Y-Fe-Co-Ni compound Y3FeCo6Ni2 (R-3m)
functional: r2SCAN+SOC
magnetic anisotropy energy density: 1.00 MJ/m³
magnetic anisotropy energy (MAE): 0.12 meV per magnetic atom
μ₀H_a: 3.4 T
hardness parameter κ: 1.51
theoretical limit of the magnetic energy product (BH)_max: 109 kJ/m³
spin magnetisation: 0.74 T

scandium zirconium arsenide Sc2ZrAs2 (P4/mbm)
functional: r2SCAN meta-GGA
Sc–As nearest-neighbor distance: 2.74 Å
Zr–As nearest-neighbor distance: 2.76 Å

La2Ru12P7 (P-6)
functional: r2SCAN meta-GGA
CIELAB lightness: 77
a* (CIELAB colour): 0.00
b* value: 1
chroma (C*ab): 1

lanthanum yttrium iron silicide LaYFe2Si2 (P4mm)
functional: r2SCAN meta-GGA
cell volume per atom: 20 Å³ per atom

CaZn2Al2 (I4/mmm)
functional: r2SCAN meta-GGA
remark: metallic, and in good metals electrons carry most of the heat
Wiedemann–Franz electronic thermal conductivity at 300 K: 85 W m⁻¹ K⁻¹
ratio of bulk modulus to shear modulus: 1.63
longitudinal acoustic velocity: 5.64 km/s
speed of sound (transverse waves): 3.28 km/s
average sound speed v_avg: 3.64 km/s
Debye temperature: 406 K
minimum lattice thermal conductivity: 0.95 W m⁻¹ K⁻¹

Cu2In2SiS6 (Cc)
functional: HSE06 hybrid DFT
calculated minimum vertical gap between the valence and conduction bands: 1.69 eV
calculated E_gap with SO coupling: 1.68 eV

Mn-Pd-Cu compound MnPd8Cu2 (C2/m)
functional: r2SCAN meta-GGA
largest sphere-integrated spin magnetic moment: 4.17 μ_B

silver aluminum sulfide AgAlS2 (R-3m)
functional: HSE06 hybrid DFT
calculated E_gap: 2.6 eV
expt.: AgAlS2 (chalcopyrite, I-42d): band gap = 3.13 eV

Sr3GeO5 (P-43m)
functional: r2SCAN meta-GGA
E(VB) − E(VB−1): 0.00 eV

MgFe(SeO4)2 (I-4m2)
functional: r2SCAN+U
formation energy from the elements: -1.3 eV/atom

Eu-Mg-Bi compound EuMg2Bi2 (P-3m1)
functional: r2SCAN+rVV10
net magnetization: 0.0 μ_B/atom
expt.: saturation moment per atom = 1.36 μB (trigonal CaAl2Si2-type, single crystal, 2 K, SQUID magnetometry)

SrLaAgSe2S (Cmcm)
functional: r2SCAN+rVV10
average Bader volume of Ag: 20.4 Å³
average Bader volume of Sr: 19.8 Å³
average Bader volume of La: 20.9 Å³
average Bader volume of Se: 33.8 Å³
average Bader volume of S: 27.3 Å³

KCd3Cl7·4H2O (P21/m)
functional: r2SCAN+rVV10
DOS effective mass m*_DOS (holes): 5.4 m0
effective valence band density of states (300 K): 3.2e+20 per cm³
E(VB) − E(VB−1): 0.00 eV

Ti2Nb4Si3C3 (C2/c)
functional: r2SCAN meta-GGA
Ti–C nearest-neighbor distance: 2.13 Å
Nb–C nearest-neighbor distance: 2.19 Å
Ti–Si nearest-neighbor distance: 2.63 Å

K3Co2O4 (C2/c)
functional: r2SCAN+U
net magnetization: 0.3 μ_B/atom

thallium uranium bromide Tl2UBr6 (P-1)
functional: r2SCAN+rVV10
magnetization: 0.076 T